Simulation summary

According to DFT-r2SCAN, Mg$_{2}$Al (P2$_{1}$/m) has a mass density of 2.055 g/cm^3, a ⟨d$_{NN}$⟩ of 2.885 Å, an a of 5.079 Å, a b-axis length of 3.084 Å, a c of 7.965 Å and an angle β between the conventional lattice vectors a and c of 101.7 degrees.

At the r2SCAN+D3(BJ) level, C10H8Br2Cl2Bi2Pt (P-1) shows a mass density of 4.335 g/cm^3, a ⟨d$_{NN}$⟩ of 1.410 Å, an a of 4.229 Å, a b-axis length of 8.921 Å, a c of 10.18 Å and a Bi-site bond length averaged over the 2 nearest neighbours of 2.195 Å.

As measured, CuAlSe2 (chalcopyrite, I-42d) has a density of 4.7 g/cm³. At the DFT-HSE06 level, copper aluminum diselenide (P6$_{3}$/mmc) shows a mass density of 4.697 g/cm^3, a ⟨d$_{NN}$⟩ of 2.340 Å, an a of 3.743 Å, a c of 14.48 Å and a Se-site bond length averaged over the 4 nearest neighbours of 2.479 Å.

At the DFT-r2SCAN level, ZrPd8 (I4/mmm) shows a mass density of 11.24 g/cm^3, a ⟨d$_{NN}$⟩ of 2.790 Å, an a of 8.383 Å, a c of 3.962 Å and a Pd-site bond length averaged over the 12 nearest neighbours of 2.797 Å.

Experiment gives Ba2MoNiO6 (Fm-3m) a = 8.041 Å (295 K, neutron powder diffraction). According to DFT-PBEsol, double perovskite Ba$_{2}$MoNiO$_{6}$ (remark: not the ground state) has a mass density of 6.873 g/cm^3, a ⟨d$_{NN}$⟩ of 2.118 Å, an a of 7.977 Å and a Mo-site bond length averaged over the 6 nearest neighbours of 1.926 Å.

At the DFT-r2SCAN level, VNb$_{2}$Si$_{2}$C$_{5}$ (P3m1) shows a mass density of 4.850 g/cm^3, a ⟨d$_{NN}$⟩ of 1.955 Å, an a of 3.211 Å, a c of 13.53 Å and a V-site bond length averaged over the 4 nearest neighbours of 1.949 Å.

At the DFT-r2SCAN level, Ta$_{2}$V$_{2}$CrRh (Cm) shows a mass density of 11.70 g/cm^3, a ⟨d$_{NN}$⟩ of 2.611 Å, an a of 8.647 Å, a b-axis length of 8.666 Å, a c of 5.165 Å and an angle β between the conventional lattice vectors a and c of 114.8 degrees.

According to DFT-r2SCAN, NiPtAgCuGa$_{4}$ (Pmm2) has a mass density of 9.971 g/cm^3, a ⟨d$_{NN}$⟩ of 2.554 Å, an a of 3.804 Å, a b-axis length of 3.887 Å, a c of 7.930 Å and a Ga-site bond length averaged over the 12 nearest neighbours of 2.789 Å.

According to DFT-r2SCAN, Ag$_{2}$HgSiO$_{4}$ (I$\bar{4}$) has a mass density of 7.759 g/cm^3, a ⟨d$_{NN}$⟩ of 1.920 Å, an a of 5.938 Å, a c of 6.172 Å and a Hg-site bond length averaged over the 4 nearest neighbours of 2.278 Å.

According to DFT-PBEsol, tetragonal yttrium manganese carbide (YMn2C2) (No. 139) has a mass density of 6.470 g/cm^3, a ⟨d$_{NN}$⟩ of 2.121 Å, an a of 3.467 Å, a c of 9.515 Å and a C-site bond length averaged over the 5 nearest neighbours of 2.121 Å.

At the DFT-HSE06 level, RbYIn$_{2}$Br$_{6}$ (R3) shows a mass density of 3.577 g/cm^3, a ⟨d$_{NN}$⟩ of 2.957 Å, an a of 8.202 Å, a c of 21.12 Å and a mean radius of the first coordination shell around the bromine site of 2.807 Å.

At the DFT-r2SCAN level, TlCuF$_{3}$ (Pm$\bar{3}$m) shows a mass density of 7.891 g/cm^3, a ⟨d$_{NN}$⟩ of 2.214 Å, an a of 4.089 Å and a Cu-site bond length averaged over the 6 nearest neighbours of 2.045 Å.

At the DFT-r2SCAN level, RuCo (Pmma) shows a mass density of 11.01 g/cm^3, a ⟨d$_{NN}$⟩ of 2.536 Å, an a of 4.147 Å, a b-axis length of 2.631 Å, a c of 4.425 Å and a Co-site bond length averaged over the 12 nearest neighbours of 2.572 Å.

According to DFT-PBEsol, OsFeP2 (P21/m) has a mass density of 10.43 g/cm^3, a ⟨d$_{NN}$⟩ of 2.259 Å, an a of 5.334 Å, a b-axis length of 3.087 Å, a c of 5.962 Å and an angle β between the conventional lattice vectors a and c of 91.70 degrees.

At the DFT-r2SCAN level, CsLiZnF$_{6}$ (P$\bar{3}$1c) shows a mass density of 3.608 g/cm^3, a ⟨d$_{NN}$⟩ of 2.019 Å, an a of 5.176 Å, a c of 12.66 Å and a Zn-site bond length averaged over the 6 nearest neighbours of 1.901 Å.

In the lab, Ni3C (R-3c) shows a density of 7.96 g/cm³ (pycnometer). According to DFT-r2SCAN, nickel carbide (P6$_{3}$22) has a mass density of 8.141 g/cm^3, a ⟨d$_{NN}$⟩ of 1.875 Å, an a of 4.548 Å, a c of 4.283 Å and a shortest distance between nickel and a neighbouring atom of 1.875 Å.

As measured, MgSiN2 (Pna21) has a density of 3.12 g/cm³ (X-ray density, X-ray powder diffraction). At the DFT-r2SCAN level, MgSiN2 (Cm) shows a mass density of 3.147 g/cm^3, a ⟨d$_{NN}$⟩ of 1.796 Å, an a of 10.12 Å, a b-axis length of 3.016 Å, a c of 5.618 Å and an angle β between the conventional lattice vectors a and c of 98.35 degrees.

According to DFT-PBEsol, Cr2In2C (P63/mmc) has a mass density of 7.981 g/cm^3, a ⟨d$_{NN}$⟩ of 2.314 Å, an a of 3.014 Å, a c of 18.28 Å and a Cr-site bond length averaged over the 3 nearest neighbours of 1.987 Å.

At the DFT-PBEsol level, Pt4CoRuCu8 (P2/m) shows a mass density of 13.49 g/cm^3, a ⟨d$_{NN}$⟩ of 2.556 Å, an a of 4.581 Å, a b-axis length of 2.641 Å, a c of 14.82 Å and an angle β between the conventional lattice vectors a and c of 96.09 degrees.

At the DFT-r2SCAN level, CaV3O8 (P21/m) shows a mass density of 3.571 g/cm^3, a ⟨d$_{NN}$⟩ of 1.740 Å, an a of 7.407 Å, a b-axis length of 5.556 Å, a c of 7.867 Å and an angle β between the conventional lattice vectors a and c of 112.8 degrees.

According to DFT-HSE06, Pb7SnSe8 (Fm-3m) (+1% biaxial strain in the (001) plane) has a mass density of 7.713 g/cm^3, a ⟨d$_{NN}$⟩ of 3.066 Å, a minimum first-shell distance around Se of 3.039 Å, a first-shell Se bond distance (max.) of 3.137 Å and a relative change in the (001) interplanar spacing of -0.203 %.

According to DFT-r2SCAN, Cu$_{4}$In$_{3}$Sb (Cmmm) has a mass density of 7.732 g/cm^3, a ⟨d$_{NN}$⟩ of 2.666 Å, an a of 6.355 Å, a b-axis length of 11.33 Å, a c of 4.298 Å and a Cu-site bond length averaged over the 6 nearest neighbours of 2.727 Å.

At the DFT-r2SCAN level, TiTa$_{2}$Al$_{2}$ (P4/mbm) shows a mass density of 9.189 g/cm^3, a ⟨d$_{NN}$⟩ of 2.596 Å, an a of 6.969 Å, a c of 3.451 Å and a Ta-site bond length averaged over the 6 nearest neighbours of 2.692 Å.

At the DFT-PBEsol level, Co$_{2}$AlSi (Fm$\bar{3}$m) (magnetic moments reversed on every other (110) plane) shows a mass density of 6.709 g/cm^3 and a ⟨d$_{NN}$⟩ of 2.404 Å.

At the DFT-r2SCAN level, Rb$_{2}$SnBr$_{2}$I$_{2}$ (I4/mmm) shows a mass density of 3.780 g/cm^3, a ⟨d$_{NN}$⟩ of 3.186 Å, an a of 5.765 Å, a c of 18.59 Å and a Sn-site bond length averaged over the 6 nearest neighbours of 2.974 Å.

At the DFT-PBEsol level, Mg$_{2}$CdZn$_{2}$Se$_{5}$ (I$\bar{4}$m2) shows a mass density of 4.557 g/cm^3, a ⟨d$_{NN}$⟩ of 2.517 Å, an a of 4.126 Å, a c of 29.40 Å and a Se-site bond length averaged over the 4 nearest neighbours of 2.534 Å.

According to DFT-r2SCAN, Ti$_{5}$WRu$_{4}$ (P4/mmm) has a mass density of 9.333 g/cm^3, a ⟨d$_{NN}$⟩ of 2.662 Å, an a of 3.072 Å, a c of 15.60 Å and a Ti-site bond length averaged over the 8 nearest neighbours of 2.675 Å.

At the DFT-r2SCAN level, V3Ni2GeSi4 (Amm2) shows a mass density of 6.048 g/cm^3, a ⟨d$_{NN}$⟩ of 2.454 Å, an a of 3.408 Å, a b-axis length of 3.491 Å, a c of 21.01 Å and a mean radius of the first coordination shell around the vanadium site of 2.585 Å.

At the r2SCAN+D3(BJ) level, Ta$_{2}$MoTe$_{3}$S$_{3}$ (Cm) shows a mass density of 7.581 g/cm^3, a ⟨d$_{NN}$⟩ of 2.526 Å, an a of 13.98 Å, a b-axis length of 3.484 Å, a c of 9.324 Å and an angle β between the conventional lattice vectors a and c of 115.3 degrees.

At the DFT-r2SCAN level, SiGa (I-4m2) shows a mass density of 4.825 g/cm^3, a ⟨d$_{NN}$⟩ of 2.584 Å, an a of 4.988 Å, a c of 2.705 Å and a Ga-site bond length averaged over the 6 nearest neighbours of 2.625 Å.

According to DFT-r2SCAN, AgLa$_{2}$O$_{3}$H (Immm) has a mass density of 7.087 g/cm^3, a ⟨d$_{NN}$⟩ of 2.081 Å, an a of 3.615 Å, a b-axis length of 4.228 Å, a c of 13.33 Å and an Ag-site bond length averaged over the 4 nearest neighbours of 1.961 Å.

At the DFT-r2SCAN level, BaAl$_{2}$SnO$_{6}$ (P4/mmm) shows a mass density of 6.322 g/cm^3, a ⟨d$_{NN}$⟩ of 2.005 Å, an a of 3.801 Å, a c of 7.379 Å and an Al-site bond length averaged over the 6 nearest neighbours of 1.888 Å.